DFT results

- Co4MnO5 (Imm2): r2SCAN+U B0 138 GPa
- BaHfS2Se (Pnma): r2SCAN+rVV10 B0 73 GPa
- AlMoTi4 (P3m1): DFT-PBEsol B0 139 GPa
- Al5Be4O16V3 (P2_1/m): r2SCAN+U B0 227 GPa
- AsAuSr (P6_3/mmc): DFT-r2SCAN B0 63 GPa
- As2Bi2Sn2Sr (R-3m): DFT-r2SCAN B0 34 GPa
- ordered Sn0.5Ge0.5O2 (I4_1/a): DFT-r2SCAN B0 196 GPa
- germanium selenide (GeSe) (P2_13): DFT-r2SCAN B0 15 GPa; vs measured: GeSe (Pnma): bulk modulus = 37.9 GPa
- O5SiTiV (C2/c): r2SCAN+U B0 185 GPa
- MgN2Zr (I4_1/amd): DFT-r2SCAN B0 198 GPa
- Th2OsS (Cmcm): DFT-r2SCAN B0 118 GPa
- As3O12Rb3Y2 (Ia-3d): DFT-r2SCAN B0 82 GPa